Simulation summary

YCrCo6 (P4/mmm)
functional: DFT (LDA)
remark: doubtful; without LO-TO splitting
highest phonon wavenumber at q = 0 (without LO–TO splitting): 311 1/cm

PuS (plutonium monosulfide) (Pm-3m)
functional: DFT (LDA)
remark: without LO-TO splitting
highest phonon wavenumber at q = 0 (without LO–TO splitting): 196 1/cm

SrHfSe₃ (strontium hafnium selenide) (Cmcm)
functional: MACE-MPA-0 (machine-learned potential)
remark: without LO-TO splitting
highest phonon wavenumber at q = 0 (without LO–TO splitting): 232 1/cm

Pb₂LaNbO₆ (C2/m)
functional: MACE-MPA-0 (machine-learned potential)
remark: without LO-TO splitting
highest phonon wavenumber at q = 0 (without LO–TO splitting): 696 1/cm

Ti₆GaSi (P-6m2)
functional: PET-OMAD-S (machine-learned potential)
remark: without LO-TO splitting
highest phonon wavenumber at q = 0 (without LO–TO splitting): 317 1/cm

OsCuC₅N₆O (I4mm)
functional: PET-OMat-S (machine-learned potential)
remark: without LO-TO splitting
highest phonon wavenumber at q = 0 (without LO–TO splitting): 2257 1/cm

YFe₂ (Fd-3m)
functional: DFT-PBEsol
remark: without LO-TO splitting
highest phonon wavenumber at q = 0 (without LO–TO splitting): 263 1/cm

NiAg₂In₃ (P3m1)
functional: SevenNet-l3i5 (machine-learned potential)
remark: without LO-TO splitting
highest phonon wavenumber at q = 0 (without LO–TO splitting): 224 1/cm

CsLaTe2 (P63/mmc)
functional: MACE-MPA-0 (machine-learned potential)
remark: without LO-TO splitting
highest phonon wavenumber at q = 0 (without LO–TO splitting): 144 1/cm

HgCdSeTe (R3m)
functional: PET-OMat-S (machine-learned potential)
remark: without LO-TO splitting
highest phonon wavenumber at q = 0 (without LO–TO splitting): 162 1/cm

CS2 (Pnma), at 1 GPa
functional: PBEsol+D3(BJ)
remark: without LO-TO splitting
highest phonon wavenumber at q = 0 (without LO–TO splitting): 1533 1/cm
lab value: CS2 (Cmce) at ambient pressure: highest zone-centre phonon 1530 cm⁻¹ (ATR infrared)

Ba2PdHg3Ga4 (P-4m2)
functional: PET-OMat-S (machine-learned potential)
remark: without LO-TO splitting
highest phonon wavenumber at q = 0 (without LO–TO splitting): 164 1/cm

SrPtPb (P6₃/mmc)
functional: MACE-MPA-0 (machine-learned potential)
remark: without LO-TO splitting
highest phonon wavenumber at q = 0 (without LO–TO splitting): 130 1/cm

C₂₃H₁₁F₅O₂S₂ (P-1), at 1 GPa
functional: HSE06+D3(BJ)
remark: without LO-TO splitting
highest phonon wavenumber at q = 0 (without LO–TO splitting): 3303 1/cm

Fe₂InSi (P4/mmm)
functional: DFT-PBEsol
remark: without LO-TO splitting
highest phonon wavenumber at q = 0 (without LO–TO splitting): 340 1/cm

Mn2CoPb (F-43m)
functional: PET-OMat-S (machine-learned potential)
remark: without LO-TO splitting
highest phonon wavenumber at q = 0 (without LO–TO splitting): 206 1/cm

V₃W₄ (R-3)
functional: PET-OMAD-S (machine-learned potential)
remark: without LO-TO splitting
highest phonon wavenumber at q = 0 (without LO–TO splitting): 294 1/cm

CO₂ (carbon dioxide) (P4₂/mnm)
functional: SevenNet-l3i5+D3(BJ) (machine-learned potential)
remark: without LO-TO splitting
highest phonon wavenumber at q = 0 (without LO–TO splitting): 2315 1/cm
lab value: CO2 (alpha-CO2 (cubic), Pa-3): highest zone-centre phonon 2344 cm⁻¹ (film, 65 K, infrared transmission spectroscopy)

C₂H₈IN (C2/m)
functional: rVV10
remark: without LO-TO splitting
highest phonon wavenumber at q = 0 (without LO–TO splitting): 3063 1/cm

WMo₆ (I4/mmm)
functional: PET-OMat-S (machine-learned potential)
remark: without LO-TO splitting
highest phonon wavenumber at q = 0 (without LO–TO splitting): 253 1/cm

C₇H₆N₄S (P-1)
functional: r2SCAN+D3(BJ)
remark: without LO-TO splitting
highest phonon wavenumber at q = 0 (without LO–TO splitting): 3149 1/cm

Mo₁₅Sn₂Se₁₉ (R-3c), biaxial ε∥ = -1%, (0001) plane
functional: DFT (r2SCAN)
remark: without LO-TO splitting
highest phonon wavenumber at q = 0 (without LO–TO splitting): 312 1/cm

Ni₆IrPt (P4/mmm)
functional: SevenNet-l3i5 (machine-learned potential)
remark: without LO-TO splitting
highest phonon wavenumber at q = 0 (without LO–TO splitting): 271 1/cm

Au5In4Bi (P3m1)
functional: PET-OMAD-S (machine-learned potential)
remark: without LO-TO splitting
highest phonon wavenumber at q = 0 (without LO–TO splitting): 146 1/cm

Cd₂Zn₃Se₃Te₂ (Cm)
functional: PET-OMAD-S+D3(BJ) (machine-learned potential)
remark: without LO-TO splitting
highest phonon wavenumber at q = 0 (without LO–TO splitting): 226 1/cm

Tl₂ZnF₄ (I4/mmm)
functional: PET-MAD-S 1.6 (machine-learned potential)
remark: without LO-TO splitting
highest phonon wavenumber at q = 0 (without LO–TO splitting): 383 1/cm

Sr₂RhAl (R3m)
functional: DFT-PBEsol
remark: without LO-TO splitting
highest phonon wavenumber at q = 0 (without LO–TO splitting): 324 1/cm

V₂MoS₈ (Cmm2)
functional: PET-OMAD-S (machine-learned potential)
remark: without LO-TO splitting
highest phonon wavenumber at q = 0 (without LO–TO splitting): 607 1/cm

HfZrCr6N8 (Fmmm)
functional: SevenNet-0 (machine-learned potential)
remark: not the ground state; without LO-TO splitting
highest phonon wavenumber at q = 0 (without LO–TO splitting): 628 1/cm

Y₂NiZn (P4/mmm)
functional: DFT-PBEsol
remark: without LO-TO splitting
highest phonon wavenumber at q = 0 (without LO–TO splitting): 178 1/cm

CaRuFeP₂ (I-4m2)
functional: DFT (r2SCAN)
remark: without LO-TO splitting
highest phonon wavenumber at q = 0 (without LO–TO splitting): 422 1/cm

SrCaIn₂Al₂Te₈ (P422)
functional: DFT-PBEsol
remark: without LO-TO splitting
highest phonon wavenumber at q = 0 (without LO–TO splitting): 320 1/cm